Calculated properties

crystal & symmetry & case & method & remark & result & experiment \\
\hline
Ta2O5 & Cmmm & (010) surface, 13.1 Å film & optB88-vdW & - & ionization potential 5.88 eV & - \\
HfZrS2Te2 & P3m1 & neutral Hf-on-Zr antisite, 24-atom cell, from the pure elements & MACE-MPA-0 (machine-learned potential) & doubtful: it includes the strain energy of another functional's geometry & formation energy 0.03 eV & - \\
PdS$_6$Ta$_2$ & #12 & - & PBE+D3(BJ) & - & a 11.59 Å; unit cell dimension b 3.245 Å; lattice constant c 9.840 Å; theoretical density 6.532 g/cc; mean nearest-neighbour (NN) spacing 2.400 Å; conventional-cell β 114.8 degrees & a = 11.787, b = 3.272, c = 9.971 Å (diffraction, on the paper's own axes) \\
CNNbZr(11$\bar{2}$0) slab & #160 & 6.4 Å film & DFT (PBEsol) & doubtful & N(E) within ~0.2 eV of E$_F$ 0.428 states/eV per atom & - \\
SrAg2Hg & Cmcm & - & RPBE & doubtful: it includes the strain energy of another functional's geometry & heat of formation -0.36 eV per atom & - \\
theta-Al2O3 & C2/m & (110) surface, 11.4 Å film & r2SCAN meta-GGA & doubtful: it includes the strain energy of another functional's geometry & specific surface energy 2.19 J/m² & Al2O3 (phase not stated): mean surface energy = 0.905 J/m² (polycrystal) \\
GeO$_8$SiSnZr & #82 & - & MACE-MPA-0 (machine-learned potential) & - & heat of formation -2.43 eV per atom & - \\
Cu2InGaO4 & Pnnm & - & DFT (PBEsol) & doubtful: it includes the strain energy of another functional's geometry & heat of formation -1.23 eV per atom & - \\
RbKAl2F8 & Cmmm & - & DFT (PBEsol) & - & average high-frequency dielectric constant 2.058; long-wavelength index of refraction (isotropic average) 1.435 & - \\
ordered In$_{0.5}$Ga$_{0.5}$As$_{0.5}$P$_{0.5}$ & #25 & neutral vacant P site (next to 4 Ga), 24-atom cell & DFT (PBEsol) & - & average outward breathing displacement of the defect's nearest neighbours -0.088 Å; largest displacement of a host atom 0.972 Å & - \\
ordered Ge$_{0.5}$Si$_{0.5}$O$_2$(010) slab & #14 & 8.6 Å film & HSE06@PBE & - & calculated direct band gap 4.854 eV & - \\
ordered CsIn$_{0.5}$Al$_{0.5}$Br$_2$Cl(100) slab & #139 & 11.9 Å film & DFT (PBEsol) & doubtful: the cell's symmetry or starting geometry may have kept it from a lower structure & CBM depth below vacuum 3.72 eV & - \\
orthorhombic BaCl$_2$ & #62 & - & HSE06@PBE & - & calculated direct band gap 6.359 eV & - \\
Al$_3$CoRhRu(010) slab & #38 & 4.1 Å film & r2SCAN meta-GGA & - & specific surface energy 2.53 J/m² & - \\
Pt2Mo-type Ni$_2$V(001) slab & - & 7.5 Å film & DFT (PBE) & doubtful: it includes the strain energy of another functional's geometry & specific surface energy 2.68 J/m² & - \\
Al2BAs3 & P3m1 & (11-20) surface, 3.8 Å film & HSE06@PBE & - & calculated direct band gap 2.272 eV & - \\
MoSeTe & #164 & 2D form, 3 layers & rev-vdW-DF2 & doubtful & ionization potential 5.14 eV & - \\
Hg$_3$SSe$_3$Te$_2$Zn$_3$ & #157 & B substitutional on Zn, 1 in 9 & PBE+D3(BJ) & - & calculated E$_{gap}$ (HOMO-LUMO) 0.000 eV & - \\
S$_3$Ti & - & neutral vacant S site (4-fold site) in a sheet, 32-atom cell, S-rich & r2SCAN meta-GGA & - & formation energy 2.67 eV & - \\
Eu4Se3S & Pm-3m & - & DFT (PBE) & doubtful: it includes the strain energy of another functional's geometry & ΔH$_{mix}$ relative to EuS (Fm$\bar{3}$m) and EuSe (Fm$\bar{3}$m) 12.43 meV/atom & - \\
La$_3$NbO$_{14}$TaY$_3$ & #1 & - & r2SCAN meta-GGA & - & calculated bandgap energy 3.64 eV & - \\
orthorhombic GeNi(100) slab & #62 & 7.9 Å film & DFT-LDA & - & WF 4.90 eV & - \\
SSeSn & #156 & 2D form, 3 layers & PBE+D3 & doubtful & CBM depth below vacuum 5.28 eV & - \\
gaspéite (CNiO$_3$) & - & - & DFT (PBEsol) & - & a 4.575 Å; lattice constant c 14.47 Å & a = 4.602, c = 14.729 Å (calcite structure, powder, 300 K, energy-dispersive XRD) \\
ordered YSc$_{0.5}$In$_{0.5}$N$_2$(100) slab & #139 & 4.8 Å film & DFT-LDA & - & CBM depth below vacuum 2.96 eV & - \\
CdI2-type PtSe$_2$ & - & 2D form, 2 layers & DFT-LDA & - & ionization potential 5.06 eV & - \\
NaNbS2 & P63/mmc & (10-10) surface, 14.8 Å film & DFT (PBE) & - & mean nearest-neighbour (NN) spacing 2.555 Å; vertical distance between the film's topmost and bottommost nuclei 13.82 Å; separation of the closest pair of atoms 2.448 Å & - \\
ZrS & P4/nmm & - & DFT (PBE) & - & calculated bandgap energy 0.00 eV & ZrS (NaCl type, Fm-3m): band gap = 0 eV (a metal, no gap) \\
ordered Mg$_{0.5}$Zn$_{0.5}$O & #59 & - & HSE06@PBE & - & calculated bandgap energy 4.28 eV & Mg0.5Zn0.5O (alloy): band gap = 4.5 eV (film) \\
GaNi$_6$PSn & #174 & - & r2SCAN meta-GGA & doubtful: it includes the strain energy of another functional's geometry & heat of formation -0.33 eV per atom & - \\
Si(111) slab & - & 18.9 Å film, hydrogen-capped & DFT (PBE) & - & CBM depth below vacuum 3.87 eV & - \\
ordered Hf$_{0.5}$Ti$_{0.5}$VO$_4$ & #6 & - & LDA+U & doubtful: it includes the strain energy of another functional's geometry & ΔH$_{mix}$ relative to TiVO$_4$ (Pmc21) and HfVO$_4$ (Pmc21) -1.096 meV/atom & - \\